First-principles data

| Compound | Symmetry | Case | Theory | Remark | Result | lab value |
|---|---|---|---|---|---|---|
| tetragonal strontium molybdate | - | Ti replacing Sr (Ti_Sr), substituted fraction x = 1/8 | HISS | - | theoretical max. energy gap near EF 3.232 eV; theoretical HOMO-LUMO energy gap ΔEHL 2.519 eV; total magnetic moment per cell 2 μ_B; largest local spin magnetic moment μ_spin 1.603 μ_B | - |
| cubic Ba6HfO8 | Fm-3m | neutral O monovacancy (V_O) (6-fold site), 30-atom simulation cell | rMS-RPBEl | doubtful: the moment doesn't fit the electron count, so bands are partly filled on this k-mesh | theoretical max. energy gap near EF 1.890 eV; theoretical HOMO-LUMO energy gap ΔEHL 0.000 eV | - |
| rhombohedral Zn7SeTe6 | R3m | - | HSE06 | - | theoretical max. energy gap near EF 1.751 eV; theoretical HOMO-LUMO energy gap ΔEHL 1.751 eV | - |
| wurtzite-stannite Cu2HgSiS4 | - | Co replacing Hg (Co_Hg), substituted fraction x = 1/4 | HSE06 | - | theoretical max. energy gap near EF 1.898 eV; theoretical HOMO-LUMO energy gap ΔEHL 1.898 eV; total magnetic moment per cell 3 μ_B; largest local spin magnetic moment μ_spin 2.593 μ_B | - |
| monoclinic ordered In2S1.5Se1.5 | Cm | neutral In monovacancy (V_In) (site 3 of 4), 30-atom simulation cell | HSEsol | - | theoretical max. energy gap near EF 1.272 eV; theoretical HOMO-LUMO energy gap ΔEHL 1.272 eV; total magnetic moment per cell 1 μ_B; largest local spin magnetic moment μ_spin 0.305 μ_B | - |
| wadsleyite (magnesium orthosilicate) | Imma | - | CAM-B3LYP | - | theoretical max. energy gap near EF 10.06 eV; theoretical HOMO-LUMO energy gap ΔEHL 10.06 eV | Mg2SiO4 (forsterite, Pnma): band gap 8.8 eV |
| alpha-zinc orthovanadate | - | Ag replacing vanadium (Ag_V), substituted fraction x = 1/4 | HSE06 | - | theoretical max. energy gap near EF 2.025 eV; theoretical HOMO-LUMO energy gap ΔEHL 1.173 eV; total magnetic moment per cell 4 μ_B; largest local spin magnetic moment μ_spin 1.068 μ_B | undoped Zn3V2O8 (Cmce): band gap 2.96 eV (powder, UV-vis absorption edge with integrating sphere) |
| monoclinic Ca2LaTaO6 | Pc | Ag replacing Ca (Ag_Ca) (4-fold site), substituted fraction x = 1/8 | r2SCAN+D3(BJ)-ATM | - | theoretical max. energy gap near EF 3.378 eV; theoretical HOMO-LUMO energy gap ΔEHL 0.798 eV | - |
| orthorhombic ordered Ga0.875Al0.125Sb | Pmm2 | - | mBEEF | - | theoretical max. energy gap near EF 0.329 eV; theoretical HOMO-LUMO energy gap ΔEHL 0.329 eV | - |
| Mg4STe3 | Pmn21 | - | rev-vdW-DF2 | - | theoretical max. energy gap near EF 2.375 eV; theoretical HOMO-LUMO energy gap ΔEHL 2.375 eV | - |
| trigonal Mo3VSeTe7 | P3m1 | S replacing Te (S_Te) (site 6 of 7), substituted fraction x = 1/21 | B3LYP | - | theoretical max. energy gap near EF 0.949 eV; theoretical HOMO-LUMO energy gap ΔEHL 0.949 eV; total magnetic moment per cell 2.998 μ_B; largest local spin magnetic moment μ_spin 1.257 μ_B | - |
| In5AlP4As2 | Pm | - | WC | - | theoretical max. energy gap near EF 0.450 eV; theoretical HOMO-LUMO energy gap ΔEHL 0.450 eV | - |
| monoclinic Sr2MoO5 | C2/m | Cr replacing Mo (Cr_Mo), substituted fraction x = 1/4 | HSE06 | - | theoretical max. energy gap near EF 2.661 eV; theoretical HOMO-LUMO energy gap ΔEHL 2.661 eV | - |
| cubic CuBC4N4 (copper(I) tetracyanoborate) | P-43m | - | PBEsol+SOC | - | theoretical max. energy gap near EF 3.214 eV; theoretical HOMO-LUMO energy gap ΔEHL 3.214 eV | - |
| orthorhombic AtCl3 | Cmc21 | - | DSH | - | theoretical max. energy gap near EF 3.111 eV; theoretical HOMO-LUMO energy gap ΔEHL 3.111 eV | - |
| Ti2Cl3Br3 | P-62m | - | MGGAC | - | theoretical max. energy gap near EF 1.155 eV; theoretical HOMO-LUMO energy gap ΔEHL 0.672 eV | - |
| rhombohedral TlIn4I5 | R-3m | - | r2SCANh | - | theoretical max. energy gap near EF 2.018 eV; theoretical HOMO-LUMO energy gap ΔEHL 2.018 eV | - |
| rhombohedral In2PbBr6 | R3 | - | LDA | - | theoretical max. energy gap near EF 1.785 eV; theoretical HOMO-LUMO energy gap ΔEHL 1.785 eV | - |
| monoclinic InGa7P5As3 | Pm | neutral antisite As on the P sublattice (As_P) (site 3 of 5), 32-atom simulation cell | HSE06 | - | theoretical max. energy gap near EF 1.788 eV; theoretical HOMO-LUMO energy gap ΔEHL 1.788 eV | - |
| triclinic Cs2Li2TiO4 | P-1 | neutral O monovacancy (V_O) (site 3 of 4), 36-atom simulation cell | HSE06 | - | theoretical max. energy gap near EF 3.009 eV; theoretical HOMO-LUMO energy gap ΔEHL 2.214 eV | - |
| ScSeCl | - | neutral Se monovacancy (V_Se) in a sheet, 36-atom simulation cell | LDA | doubtful: the moment doesn't fit the electron count, so bands are partly filled on this k-mesh | theoretical max. energy gap near EF 1.322 eV; theoretical HOMO-LUMO energy gap ΔEHL 0.000 eV | - |
| Cd4HgS4Te | Cm | - | HSE06 | - | theoretical max. energy gap near EF 0.968 eV; theoretical HOMO-LUMO energy gap ΔEHL 0.968 eV | - |
| rhombohedral Na5H4F | R-3m | neutral H monovacancy (V_H) (site 2 of 2), 40-atom simulation cell | DD-r2SCANH | - | theoretical max. energy gap near EF 2.990 eV; theoretical HOMO-LUMO energy gap ΔEHL 2.677 eV; total magnetic moment per cell 1 μ_B; largest local spin magnetic moment μ_spin 0.017 μ_B | - |
| hexagonal Y2CN2O2 | P63/mmc | neutral C monovacancy (V_C), 42-atom simulation cell | r2SCAN | - | theoretical max. energy gap near EF 2.684 eV; theoretical HOMO-LUMO energy gap ΔEHL 1.533 eV | - |